Computed values

Mg<sub>4</sub>CdSe<sub>5</sub> [P3m1] | r2SCAN meta-GGA | bulk modulus K: 50 GPa
GeSe<sub>2</sub> [Fdd2] | HSE06 hybrid DFT | computed energy band gap: 2.53 eV [experimental value: GeSe2 (amorphous): optical gap = 2.1 eV (298 K)]
MgGaF5 [C2/c] | r2SCAN0 | average volume per atom: 11.7 Å³/atom
TlNi<sub>2</sub>SbO<sub>6</sub> [R3] | r2SCAN+U | calculated density: 7.83 g/cm3 | energy relative to the most stable decomposition products: 10 meV/atom
LuZnSn [P6<sub>3</sub>mc] | r2SCAN meta-GGA | magnetization M: 0.00 Bohr magnetons per atom
Na5Mg3Sb2O10 [P1] | r2SCAN+U | average volume per atom: 11.4 Å³/atom
Rb3CuO2 [P41212] | r2SCAN+U | average volume per atom: 23.3 Å³/atom [experimental value: Rb3CuO2 (P21/c): volume = 23.79 Å³/atom (diffraction)]
BaPt2SnBi [P21/m] | r2SCAN meta-GGA | calculated density: 11.22 g/cm3 | energy relative to the most stable decomposition products: -11 meV/atom | cohesive energy E<sub>c</sub>: 4.58 eV per atom | electronic density of states at the Fermi level N(E<sub>F</sub>): 0.42 per eV per atom
ZnHfN<sub>2</sub> [P3m1] | strained cells' levels (r2SCAN, without spin-orbit coupling) | deformation potential constant E<sub>1</sub> for electrons: 2.4 eV
MgAl2GeN4 [Pmn21], temperature: 300, bands: hse06, doping: 19 | Boltzmann transport with scattering in proportion to the density of states (r2SCAN's bands fitted to HSE06's, with spin-orbit coupling) | thermoelectric power for 10¹⁹ electrons/cm³ at 300 K in the DOS scattering model: -114 μV K⁻¹ | p-type Seebeck coefficient S (10¹⁹ cm⁻³, 300 K, DOS-proportional scattering): 290 μV K⁻¹
CdSiN2 [Pna21] | r2SCAN's bands fitted to HSE06's (with spin-orbit coupling) | HSE06+SOC band gap of the bands used: 2.81 eV
Dy<sub>3</sub>GaS<sub>6</sub> [Cmc2<sub>1</sub>] | r2SCAN meta-GGA | average volume per atom: 22.8 Å³/atom
Rb<sub>4</sub>Hf<sub>5</sub>O<sub>12</sub> [P-3m1] | HSE06 hybrid DFT | computed E<sub>g</sub> (direct): 5.22 eV
CuInW<sub>2</sub>O<sub>8</sub> [C2/c] | DD-r2SCANH with spin-orbit coupling | difference between the lowest direct and fundamental band gaps (E<sub>dir</sub> − E<sub>g</sub>) in DD-r2SCANH: 0.04 eV
Cs<sub>5</sub>BiO [Immm] | r2SCAN+rVV10 | enthalpy of formation: -0.81 eV per atom
K<sub>2</sub>SnTe<sub>5</sub> [I4/mcm] | r2SCAN+rVV10 | lattice contribution to the thermal conductivity along a at 300 K (Boltzmann transport, r2SCAN functional): 0.55 W/m·K | phonon thermal conductivity along b at 300 K from r²SCAN Boltzmann transport calculations: 0.55 W/m·K | lattice thermal conductivity along [001] at 300 K obtained by solving the BTE with r2SCAN force constants: 1.17 W/m·K | phonon MFP at 50% of cumulative κ<sub>L</sub> at 300 K from the Boltzmann transport equation with r2SCAN: 14.0 nm | isotropic average of the lattice thermal conductivity tensor at 300 K without isotopic disorder (phonon Boltzmann equation, r2SCAN meta-GGA): 0.77 W/m·K | four-phonon contribution to the total scattering rate of heat-carrying phonons at 300 K (BTE, r2SCAN): 11.0 %
AgInS2 [Pna21] | Boltzmann equation in r2SCAN | coherence fraction κ<sub>C</sub>/(κ<sub>P</sub> + κ<sub>C</sub>) at 300 K from r2SCAN BTE calculations: 11.00 % | ratio of κ<sub>L</sub> in the most conductive direction to that in the least conductive at 300 K (Boltzmann transport, r²SCAN): 1.21 | lattice thermal conductivity along the least conductive direction at 300 K (BTE, r2SCAN): 0.84 W/m·K | average frequency-normalised phonon linewidth at 300 K (Boltzmann transport, r2SCAN): 2.90 % | average κ<sub>L</sub> at 300 K (BTE, r2SCAN): 0.92 W/m·K | mean phonon thermal conductivity κ<sub>ph</sub> at 300 K and 20 nm grain size calculated with the r2SCAN functional: 0.47 W/m·K
rutile ZnF2 [P42/mnm] | r2SCAN0 | computed energy band gap: 7.46 eV [experimental value: band gap = 7.0 eV]
Nb<sub>2</sub>Ru<sub>5</sub>SiB<sub>2</sub> [P4/mbm] | r2SCAN, with independent particles | extinction coefficient κ of the film at a wavelength of 193 nm: 2.42 | real part of the film's complex refractive index at 193 nm: 1.85 | absorber thickness for OD = 3 at λ = 193 nm: 44 nm
ZnBe<sub>2</sub>Te<sub>3</sub> [Cc] | HSE06 hybrid DFT | computed E<sub>g</sub> (direct): 3.11 eV
Hf<sub>2</sub>TiO<sub>6</sub> [C2/c] | HSE06 hybrid DFT | computed energy band gap: 4.83 eV
CsK2SnTe3 [P21/c] | r2SCAN+rVV10 | lattice contribution to the thermal conductivity along a at 300 K (Boltzmann transport, r2SCAN functional): 0.20 W/m·K | phonon thermal conductivity along b at 300 K from r²SCAN Boltzmann transport calculations: 0.22 W/m·K | lattice thermal conductivity along [001] at 300 K obtained by solving the BTE with r2SCAN force constants: 0.22 W/m·K | phonon MFP at 50% of cumulative κ<sub>L</sub> at 300 K from the Boltzmann transport equation with r2SCAN: 6.3 nm | isotropic average of the lattice thermal conductivity tensor at 300 K without isotopic disorder (phonon Boltzmann equation, r2SCAN meta-GGA): 0.22 W/m·K | four-phonon contribution to the total scattering rate of heat-carrying phonons at 300 K (BTE, r2SCAN): 23.0 %
LaP<sub>7</sub> [P2<sub>1</sub>/c] | HSE06 hybrid DFT | enthalpy of formation: -0.53 eV per atom
eulytine-type Bi<sub>4</sub>Ge<sub>3</sub>O<sub>12</sub>, wavelength: 248, thickness: 2000, diameter: 80, bias: 5, gap: HSE06, bands: hse06 | HSE06, with r2SCAN's spin-orbit correction | computed absorber energy bandgap (E<sub>g</sub>) in the photodiode: 4.49 eV